1. Mg3H2Cl4 (100) surface [I4/mmm], 14.6 Å thin film: LDA electron affinity (EA) 3.8 eV
2. beta-InSe [P63/mmc], sheet, 3 layers: r²SCAN electron affinity (EA) 4.5 eV [measured: InSe (layered, R3m): electron affinity = 4.45 eV (few layers)]